Formula	Space group	Case	Method	Result	measured
calcium yttrium gallium oxide CaYGaO4	No. 107	-	PBE	hole mass (harmonic mean over directions) 1.443 m_e	-
FeMoPBi	P3m1	+1.12% shear strain between [0001] and [1-100]	PBE	net magnetic moment 0.32 μB per atom	-
gallium indium nitride Ga5InN6	No. 156	ε_biax = +1% in the (0001) plane	r2SCAN	calculated band gap 1.20 eV	-
copper indium selenide CuInSe2	No. 156	-	LDA	volume 23.4 Å³ per atom	CuInSe2 (I-42d): volume 24.29 Å³/atom (diffraction)
BaTiO2S	Pm	-1.6% uniaxial strain along [010]	SevenNet-0 (machine-learned potential)	volume 18.3 Å³ per atom	-
ordered Ba0.5Sr0.5NbO3	No. 123	ε_biax = -2.25% in the (001) plane	r2SCAN	density of states at the Fermi level 0.255 states/eV per atom	-
intermetallic Na2PbSn	No. 194	-	PET-OMat-S (machine-learned potential)	lowest optical phonon at the zone centre (negative if imaginary) -32.43 cm⁻¹	-
Cd3Be2S5	R3m	-	PBE	hole mass (harmonic mean over directions) 0.472 m_e	-
ordered Cd0.25Zn0.75S0.875Se0.125	No. 8	+1.5% (010) biaxial strain, out-of-plane dimension fixed	PBEsol	hole mass (harmonic mean over directions) 0.406 m_e; energy relative to the unstrained cell 4.261 meV/atom; mean in-plane stress, positive in tension 2.351 GPa	-
ordered InP0.125As0.875	No. 146	under uniaxial strain of -1.5% in the [1-100] direction	PBE	energy relative to the unstrained cell 1.208 meV/atom; uniaxial stress, positive in tension -0.990 GPa	-
B5InN6	No. 156	-	MACE-MPA-0 (machine-learned potential)	shear modulus (Hill average) 150.9 GPa; Young's modulus (Hill average) 375.1 GPa; elastic constant C11 554.6 GPa; elastic constant C12 116.0 GPa; elastic constant C13 112.2 GPa; elastic constant C33 414.0 GPa	-
O3SiZn	No. 72	Ibam starting geometry	HSE06+D4	calculated smallest direct gap 5.421 eV	-